First-principles data

| Formula | Symmetry | Case | Theory | Result | expt. |
|---|---|---|---|---|---|
| wurtzite boron nitride | - | - | PBE | lowest optical phonon at the zone centre (negative if imaginary) 471.8 cm⁻¹ | - |
| Ag3Al4 | #38 | - | r2SCAN | density 6.101 g/cm³; mean distance to the nearest neighbour 2.695 Å; lattice constant a 2.984 Å; lattice constant b 4.422 Å; lattice constant c 17.80 Å; mean distance from the Al site to its first shell of neighbours 2.888 Å | - |
| CdGe2SnTe5 | P3m1 | - | rev-vdW-DF2 | density 6.519 g/cm³; mean distance to the nearest neighbour 2.947 Å; lattice constant a 4.276 Å; lattice constant c 16.32 Å; mean distance from the Cd site to its 3 nearest neighbours 2.890 Å | - |
| Li8HfO6 | #148 | -2.4% equibiaxial strain in (11-20) | PET-OMAD-S+D3(BJ) (machine-learned potential) | energy relative to the unstrained cell 6.743 meV/atom; mean in-plane stress, positive in tension -5.551 GPa | - |
| hcp Hf | P63/mmc | - | PET-MAD-S 1.6 (machine-learned potential) | bulk modulus 81 GPa | bulk modulus 109 GPa (hcp, polycrystal, 298 K) |
| V12AlSn3 | #47 | at 20 GPa | WC | density of states within about 0.4 eV of the Fermi level 1.179 states/eV per atom | - |
| ScInGaN3 | #156 | - | PBEsol | electron effective mass 0.14 m_e | - |
| W6HgSiSe6 | #174 | - | PET-OMAD-S (machine-learned potential) | volume 19.2 Å³/atom | - |
| Sn2Si2CGe3 | #38 | - | PET-OMat-S (machine-learned potential) | formation energy 0.33 eV/atom | - |
| rock-salt aluminium nitride | - | -1% equibiaxial strain in (001) | PET-MAD-S 1.6+D3(BJ) (machine-learned potential) | volume 8.0 Å³/atom | unstrained AlN (P63mc): volume 10.43 Å³/atom (diffraction) |
| Sn3V2S2Se8 | #156 | - | PBE+D3(BJ) | density 5.688 g/cm³; mean distance to the nearest neighbour 2.599 Å; lattice constant a 3.659 Å; lattice constant c 29.05 Å; mean distance from the Sn site to its 6 nearest neighbours 2.664 Å | - |
| LaSc2Ga3N6 | P3m1 | - | PET-MAD-S 1.6 (machine-learned potential) | lowest optical phonon at the zone centre (negative if imaginary) -138.2 cm⁻¹ | - |
| CoFe | #221 | -1% [111] uniaxial strain | LDA | magnetic moment 2.14 μB/atom | unstrained CoFe (Pm-3m): saturation moment per atom 2.42 μB (ordered alloy) |
| ZrGeSi2O8 | Pm | - | GW (G₀W₀@PBE) | theoretical band gap 3.41 eV | - |
| stannous oxide | #31 | -2% equibiaxial strain in (010) | rVV10 | lowest optical phonon at the zone centre (negative if imaginary) 93.35 cm⁻¹ | - |
| silicon dioxide | #46 | biaxially strained by +1.5% in the (001) plane, cell otherwise fixed | PBE+D3 | electron effective mass 0.60 m_e | SiO2 (amorphous): electron mass 0.5 m_e (film, tunnelling effective mass, thermally grown thin oxide, Fowler-Nordheim tunnelling) |